Computed values

Q: What does MACE-MPA-0 (machine-learned potential) give for Sc₄Al₃N₇ (No. 160)?
A: The heat of formation is -1.6 eV per atom.

As measured, Mo3Sb7 (Im-3m) has a = 9.551 Å (cubic Ir3Ge7-type, powder X-ray diffraction).
Task: estimate the r²SCAN result for Mo3Sb7 (Im-3m).
Answer: a-axis lattice constant 9.621 angstrom, ρ_calc 8.503 g/cm^3 and mean nearest-neighbour distance 2.812 angstrom